compound & symmetry & system & method & result & experiment \\
\hline
GaNbS4 & P2/m & -1.5% biaxial strain in the (100) plane & PET-OMAD-S+D3(BJ) (machine-learned potential) & energy relative to the unstrained cell 3.920 meV/atom; mean in-plane stress, positive in tension -2.370 GPa & - \\
cadmoselite (CdSe) & - & - & PBE+D3 & volume 28.6 Å³ per atom & volume 28.05 Å³/atom (diffraction) \\
monoclinic SnSi$_4$ & Cm & ε$_{biax}$ = +2.4% in the (001) plane, all other strains zero & GFN1-xTB (tight binding) & energy relative to the unstrained cell 13.31 meV/atom; mean in-plane stress, positive in tension 3.450 GPa & - \\
α-SeBr & - & at 2 GPa & LDA & hole mass (harmonic mean over directions) 0.442 m_e & - \\